DFT results

CaMgF4 in I41md by PBE0 → bulk modulus 78 GPa
Nb₄PdPt₃Ge₄ in Pm by DFT (PBEsol) → bulk modulus 211 GPa
Ta₂W₅ in R3̄m by EAM (force field) → bulk modulus 269 GPa
BeCd3Te2Se2 in Cmm2 by DFT (PBEsol) → bulk modulus 51 GPa
BaSrCa4P2Sb2 in I4mm by hybrid DFT (HSE06) → bulk modulus 27 GPa
YAuAgGa in Imm2 by DFT (r2SCAN) → bulk modulus 96 GPa
BaMgS₂O₈ in R3̄ by MACE-MPA-0 (machine-learned potential) → bulk modulus 51 GPa
Rb₂PdH₂ in I4/mmm by PET-OMat-S (machine-learned potential) → bulk modulus 14 GPa
tantalum diboride (TaB₂) in I4₁/amd by PET-MAD-S 1.6 (machine-learned potential) → bulk modulus 248 GPa [experiment: TaB2 (AlB2-type hexagonal, P6/mmm): bulk modulus 336.3 GPa (powder, equation of state from high-pressure X-ray diffraction)]
Zn₂OSe in I4̄2d by SevenNet-l3i5 (machine-learned potential) → bulk modulus 85 GPa
BaMg₆Ag₂Au₂ in Amm2 by PET-OMAD-S (machine-learned potential) → bulk modulus 52 GPa
HfPd₅In₄ in P4/mmm by DFT (PBEsol) → bulk modulus 135 GPa